First-principles data

hexagonal Nb₅Si₃, ε_biax = -2% in the (11-20) plane by PBEsol => V/N 15.5 Å³/atom [measured: unstrained Nb5Si3 (I4/mcm): volume = 15.91 Å³/atom (diffraction)]
hexagonal Pt₄MgPb in No. 187, 10 GPa by EAM (force field) => V/N 17.1 Å³/atom
cubic ZnTe in No. 216, ε_biax = +2.4% in the (001) plane by MS2 => V/N 28.4 Å³/atom [measured: unstrained ZnTe (F-43m): volume = 28.22 Å³/atom (diffraction)]
rock-salt LaAs in No. 225, 1 GPa by r2SCAN => V/N 29.4 Å³/atom [measured: LaAs (Fm-3m) at ambient pressure: volume = 28.72 Å³/atom (diffraction)]